According to DFT (PBEsol), Y2AlCoO6 (space group P-6m2) (remark: not the ground state) has an electronic density of states near the Fermi level (within about 0.2 eV) of 0.390 states/eV per atom, a spin polarisation of the electronic states near the Fermi level of -84.56 % and a maximum atom-resolved spin moment of 1.468 μ_B.
At the DFT (PBE) level, rock-salt SiC (remark: doubtful: it includes the strain energy of another functional's geometry) shows a relative total energy (R3m phase taken as zero) of 713.5 meV per atom.
According to DFT (PBE), ordered W0.5Mo0.5Zn6 (space group R-3m) (remark: doubtful) has an electronic density of states near the Fermi level (within about 0.4 eV) of 0.372 states/eV per atom and a spin polarisation of the electronic states near the Fermi level of -12.50 %.
At the PET-OMat-S (machine-learned potential) level, omega-Zr (space group P6/mmm) shows a mean atomic volume of 23.2 A^3/atom. In experiments on Zr (Im-3m), the volume is 23.72 Å³/atom (diffraction).
According to DFT (PBE), HfZrTi2N4 (space group Pmm2) has an electronic density of states near the Fermi level (within about 0.2 eV) of 0.275 states/eV per atom.
At the DFT (PBEsol) level, Ga2BP3 (space group Imm2) (at 20 GPa) shows a theoretical band gap E_g of 0.34 eV.
At the DFT (PBEsol) level, NiSi2 (space group I4/mcm) shows an electronic density of states near the Fermi level (within about 0.2 eV) of 0.301 states/eV per atom.
At the DFT (r2SCAN) level, Ga3N2Sb (space group P3m1) (on the lattice of Ga3N2As) shows an electronic density of states near the Fermi level (within about 0.4 eV) of 0.226 states/eV per atom.